[DFT-PBE] HfGeO4 [Cmmm, No. 65], (100) slab, film 6.5 angstroms in thickness: calculated minimum direct energy gap = 1.811 eV
[DFT-PBE] Hf2P2S [P-3m1], (10-11) surface, 12.4 Å film: surface energy per unit area = -0.31 J/m2
[DFT-PBE] Hg3AsSe3SI [P63mc, No. 186], neutral native mercury interstitial (Hg(i)), 36 atoms per supercell: calculated largest eigenvalue gap in the neighborhood of the Fermi level = 0.696 eV, calculated gap between the highest occupied and lowest unoccupied levels = 0.696 eV
[DFT-r2SCAN] intermetallic Y5Ir3 [P4/ncc, No. 130], lanthanum-for-yttrium substitution (La(Y)) (10-fold site), site fraction 1/20: energy of substitution = 0.50 eV
[DFT-PBE] Si4C3Ge [I-42m], Ga substituting for Si, 1 in 16: cell parameter a = 4.687 angstrom, lattice parameter c = 9.366 angstrom, average nearest-neighbor distance at the 3-coordinate dopant site = 2.082 angstrom, change in cell volume per atom = 0.802 %
[PET-OMat-S (machine-learned potential)] B1 LiCl, (110) slab, film 3.6 angstroms in thickness: surface energy per unit area = 0.21 J/m2
[DFT-PBE] scandium tantalum niobium oxide Sc2TaNbO8 [C2, No. 5]: atomic volume = 11.3 Å³/atom
[DFT-PBEsol] Pd, film, in (311) orientation,, approximately 10 Å thick, with Co on the outermost Pd sites: average DOS within approximately ±0.2 eV of the Fermi level = 1.494 states/eV per atom, spin polarization P close to the Fermi level = -62.15 %, largest atomic spin magnetic moment = 2.190 Bohr magnetons
[DFT-PBEsol] Nb6BC3 [C2, No. 5], neutral niobium vacancy (V(Nb)) (site 4 of 4), 30 atoms per supercell: average DOS within approximately ±0.4 eV of the Fermi level = 0.409 states/eV per atom
[SCAN] hafnium zirconium sulfide HfZr2S6 [P-3m1, No. 164], (10-10) slab, film 8.1 angstroms in thickness: ionization energy = 6.77 eV
[DFT-PBEsol] intermetallic Co2Cu [P2/m, No. 10]: formation enthalpy = 0.14 eV/atom
[DFT-PBEsol] tr3-CaSi2: cell parameter a = 3.811 angstrom, lattice parameter c = 15.68 angstrom, ρ_calc = 2.430 g/cm3, mean nearest-neighbor separation = 2.624 angstrom, minimum interatomic distance = 2.406 angstrom [expt.: a = 3.825, c = 15.882 Å (3-layer polytype, powder X-ray diffraction); CaSi2 (C12, R-3m): density = 2.5 g/cm³]
[LAK] aluminum indium gallium antimonide Al2InGa3Sb6 [Cm, No. 8], (010) slab, film 13.1 angstroms in thickness: calculated E_g = 0.94 eV
[DFT-PBE] sodium lithium selenide Na3Li5Se4 [P-43m, No. 215]: harmonic average of the effective mass of holes over crystal directions = 0.703 m₀, polycrystalline shear modulus in the Voigt-Reuss-Hill approximation = 10.18 GPa, isotropic Young's modulus in the Voigt–Reuss–Hill (VRH) scheme = 27.34 GPa, maximum zone-centre vibrational frequency of the computational cell = 360.3 1/cm, Poisson's ratio (Voigt–Reuss–Hill average) = 0.343, v_L (polycrystal) = 3.979 km/s
[DFT-PBEsol] La3SiI5 [P-1], (010) surface, 8.7 Å film: surface energy per unit area = 0.09 J/m2
[PET-MAD-S 1.6 (machine-learned potential)] Ga6PSb5 [P1, No. 1], neutral antimony vacancy (V(Sb)) (site 3 of 5), 24-atom supercell, elemental reference states: formation energy = 3.04 eV
[HSE06@PBE] PbSnSeTe [R3m, No. 160], (11-20) slab, film 6.6 angstroms in thickness: calculated E_g = 0.69 eV
[DFT (LDA)] CuPt-ordered InGaP2 [R3m], (11-20) surface, 4.0 Å film: ionization energy = 5.09 eV
[DFT-PBE] MoSSe, neutral selenium-on-sulfur antisite (Se(S)) in a sheet, 36 atoms per supercell (remark: doubtful): ionization energy = 5.27 eV
[rigid-ion Morse (force field)] Sn6SiGeO16 [Pmmm, No. 47]: K_0 = 227 GPa
[DFT-PBEsol] Mg3MnO4 [C2/m]: largest atomic spin magnetic moment = 4.032 Bohr magnetons
[DFT-PBEsol] titanium chromium nitride TiCrN2 [P4/mmm, No. 123], (110) slab, film 8.3 angstroms in thickness: average DOS within approximately ±0.2 eV of the Fermi level = 0.501 states/eV per atom, spin polarization P close to the Fermi level = 37.50 %, largest atomic spin magnetic moment = 2.152 Bohr magnetons
[SevenNet-0 (machine-learned potential)] intermetallic Ni3Fe [I4/mmm, No. 139]: atomic volume = 11.0 Å³/atom [expt.: Ni3Fe (Pm-3m): volume = 11.14 Å³/atom (diffraction)]
[DFT-r2SCAN] BaSrZrTiO6 [Pmmm, No. 47] (remark: doubtful: it includes the strain energy of another functional's geometry): enthalpy of mixing ΔH_mix from the P4/mmm end members Ba2ZrTiO6 and Sr2ZrTiO6 = 3.296 meV per atom